First-principles data

Mo3Ti(110) surface (space group No. 225), 11.0-Å-thick slab | LDA (remark: doubtful: it includes the strain energy of another functional's geometry) | surface energy 2.96 J/m²
BrCoTe (space group No. 59) | rVV10 | formation energy -0.35 eV per atom
AgIn4SbSe8 (space group No. 160) | PBEsol | density of states within about 0.4 eV of the Fermi level 0.156 states/eV per atom
AlBa2 (space group No. 139), Zn_Al defect, 1/9 substitution | HSE06 (remark: doubtful) | substitution energy -0.25 eV
FeMn(10-10) surface (space group No. 164), 6.3-Å-thick slab | MEAM (force field) | surface energy 1.75 J/m²
Pd5Sc4Zr (space group No. 123) | BLYP | density of states within about 0.2 eV of the Fermi level 0.793 states/eV per atom
IInTe (space group No. 12), Br_I defect, 1/12 substitution | r2SCAN+D3(BJ) | lattice constant a 15.78 Å | lattice constant b 4.399 Å | lattice constant c 7.516 Å | mean distance from the doped site to its nearest neighbour 2.507 Å | change in volume per atom -0.530 %
β-CoGa, Hg_Ga defect, 1/16 substitution | r2SCAN+SOC | density of states within about 0.4 eV of the Fermi level 0.556 states/eV per atom
Ag2CaGa (space group No. 166) | LDA | density of states within about 0.2 eV of the Fermi level 0.384 states/eV per atom | mean Fermi velocity 8.590 10⁵ m/s
HfMoZr6O16 (space group I222) | r²SCAN | mean distance from Mo to its 6 nearest neighbours 2.046 Å
In2Ga4Te5Se (space group Cm), sheet, 1 layer | LDA | calculated smallest direct gap 1.488 eV
Ga4Al4N5As3 (space group Cm), neutral Al vacancy (next to 2 N), 32-atom cell, from the pure elements | PET-OMAD-S (machine-learned potential) | formation energy 2.34 eV
germanium monoselenide (GeSe) (space group No. 166), freestanding sheet, 1L | HSE06 | calculated band gap 3.03 eV; vs measured: GeSe (Pnma): band gap 1.26 eV (nanostructure, 4 layers, diffuse reflectance)
BiNbZr3(001) surface (space group No. 12), 11.0-Å-thick slab | r2SCAN+SOC (remark: doubtful: it includes the strain energy of another functional's geometry) | surface energy 0.74 J/m²
SnZn2Zr5 (space group No. 69), neutral V_Zn defect (site 1 of 2), 32-atom supercell, referenced to the pure elements | SevenNet-l3i5 (machine-learned potential) | formation energy 1.40 eV
CdCo2Li4MgN4 (space group No. 6) | SOGGA (remark: not the ground state) | volume 9.8 Å³ per atom
Al3Cu2 (space group No. 164) | r²SCAN | density of states within about 0.4 eV of the Fermi level 0.225 states/eV per atom
ZnCuS2 (space group P-4m2) | PET-OMAD-S (machine-learned potential) (remark: doubtful: the cell and its end members may not have kept one structure) | energy of mixing from ZnS and CuS in the F-43m structure 61.73 meV/atom
m-zirconium dioxide(001) surface, 5.2-Å-thick slab | PBEsol | ionization energy 7.13 eV
B4YZr(11-20) surface (space group No. 191), 9.6-Å-thick slab | HSE06 | calculated band gap 0.00 eV
AlAs2Ga3P2 (space group No. 38), neutral As_i defect, supercell of 32 atoms | r²SCAN | calculated widest gap near the Fermi level 0.804 eV | calculated gap between filled and empty levels 0.146 eV
Sc3RhCo2Ge3 (space group Amm2), (010) surface, 22.1 Å film | HSE06 (remark: doubtful: it includes the strain energy of another functional's geometry) | surface energy 2.20 J/m²
KNaNbOF5 (space group P4/nmm), (100) surface, 8.9 Å film | PBEsol | surface energy 0.24 J/m²
stibnite antimony sulfide (space group No. 62), freestanding sheet, 1L | r2SCAN+D3(BJ) | ionization energy 5.62 eV
LaNa2SbTe4 (space group No. 10), neutral La_Na defect (site 1 of 2), 32-atom supercell, referenced to the pure elements | MACE-MPA-0 (machine-learned potential) | formation energy -1.52 eV
Ba3Ir2O8Sr (space group No. 38) | r²SCAN | formation energy -2.15 eV per atom
Ru3RhAl4 (space group P4/mmm), Zn substituting for Al (next to 4 Rh and 4 Ru), 1 in 16 | HSE06 | substitution energy 2.00 eV
IrZnZr2(010) surface (space group No. 11), 6.5-Å-thick slab | r²SCAN | calculated band gap 0.00 eV
CaPtSi (space group No. 198) | SevenNet-0 (machine-learned potential) | volume 21.7 Å³ per atom
MgV4AlC2 (space group P-6m2) | PBEsol | density of states within about 0.4 eV of the Fermi level 0.625 states/eV per atom
BPt6SbSr2 (space group No. 166), P_B defect, 1/4 substitution | r²SCAN | lattice constant a 6.024 Å | lattice constant c 18.98 Å | mean distance from the doped site to its 6 nearest neighbours 2.296 Å | change in volume per atom 2.859 %
AsCCr3(110) surface (space group No. 63), 8.4-Å-thick slab | r²SCAN (remark: not the ground state; doubtful) | mean distance to the nearest neighbour 2.047 Å | distance between the film's outermost nuclei 8.193 Å | shortest distance between two atoms 1.877 Å